First-principles data

Formula	Symmetry	System	Functional	Remark	Top optical phonon [cm-1]	experimental value
RbMgSbCl6	P312	-	PBEsol	without LO-TO splitting	294	-
Au1 Br4 Tl1	C2/m	-	LDA	without LO-TO splitting	236	-
Ag1 Al1 O2	I$\bar{4}$2d	-	MACE-MPA-0+D3(BJ) (machine-learned potential)	without LO-TO splitting	792	Ag1 Al1 O2 (3-layer polytype, R-3m): highest zone-centre phonon 711 cm⁻¹ (powder, Raman)
As1 B1 Si2	I$\bar{4}$2d	-	PBEsol+D3	without LO-TO splitting	763	-
Ca1 Hf2 O6 Pb1	Imm2	+1% biaxial strain in the (100) plane	PBEsol	without LO-TO splitting	780	-
Hf1 Ir1 Li1 Sn1	F$\bar{4}$3m	-	PET-MAD-S 1.6+D3(BJ) (machine-learned potential)	without LO-TO splitting	366	-
Ag1 Bi1 Sr1	P6$_3$mc	on the lattice of CaAgBi	WC	without LO-TO splitting	164	-
Cd1 Mg1 O3 Zn1	P6$_3$mc	-	r²SCAN	without LO-TO splitting	627	-
Al3 N2 Sb1	P3m1	-	HSE06	without LO-TO splitting	758	-
Rb3BAs2	C2/c	-	PET-MAD-S 1.6 (machine-learned potential)	without LO-TO splitting	999	-
Ba1 Pd1 Si1 Zn2	I4mm	+4.5% shear strain between [110] and [001]	HSE06	without LO-TO splitting	270	-
Al1 Lu1 O1 Y2	P4/mmm	at 10 GPa	HSE06	without LO-TO splitting	503	-
ZnIn4Sb4S	R3m	-	PET-OMat-S (machine-learned potential)	without LO-TO splitting	274	-
Br1 Ca2 H3	P$\bar{3}$m1	-	PET-OMat-S (machine-learned potential)	without LO-TO splitting	1041	-
Sr6AlFeO2	Fm-3m	-1.5% uniaxial strain along [111], other dimensions held	r²SCAN	doubtful; without LO-TO splitting	305	-
Al1 Ga1 Pb1 S4	P4/nbm	-	MACE-MPA-0 (machine-learned potential)	without LO-TO splitting	441	-
Ag2 Cd1 S4 Sn1	I$\bar{4}$2m	-	PBEsol	without LO-TO splitting	329	-
Ag3 C6 Li1 Na2	R32	+2.25% uniaxial strain along [11-20]	PBEsol	without LO-TO splitting	1977	-
Hf1 Nb1 Zn2	Fm$\bar{3}$m	-	HSE06	without LO-TO splitting	194	-
BeCu2SiTe4	I-42m	-	HSE06	without LO-TO splitting	471	-
Mg1 Rh2	Fd$\bar{3}$m	-	PBEsol	without LO-TO splitting	340	-
Ag1 Ni1 Sn1	P4$_2$/mmc	-	HSE06	without LO-TO splitting	240	-
Nb	Fddd	at 6 GPa	HSE06	without LO-TO splitting	241	-
Fe1 Mn2 Ni1	Pmm2	at 2 GPa	r²SCAN	without LO-TO splitting	337	-
Ta4Au	I4/m	+2% biaxial strain in the (110) plane, other dimensions held	PET-OMAD-S (machine-learned potential)	without LO-TO splitting	155	-
Al4 Ce2 Ge1 Si1 Zn2	Amm2	-	PET-OMat-S (machine-learned potential)	without LO-TO splitting	331	-
Ge1 Si5	Imm2	-	r²SCAN	without LO-TO splitting	509	-
Sc3In3Al2N8	P2/m	-1% uniaxial strain along [010]	PBEsol	without LO-TO splitting	659	-
Be1 Cd3 S2 Te2	R3m	-	PBEsol	without LO-TO splitting	574	-
hexagonal FeGe	P6/mmm	-	MACE-MPA-0 (machine-learned potential)	without LO-TO splitting	324	FeGe (cubic B20, P213): highest zone-centre phonon 290 cm⁻¹ (single crystal, far-infrared reflectivity)
Cu4 Ge1 S6 Si1	Cm	-	PET-OMat-S (machine-learned potential)	without LO-TO splitting	512	-
Co1 Ir1 Mo1 W1	Pmmm	-	PET-OMat-S (machine-learned potential)	without LO-TO splitting	212	-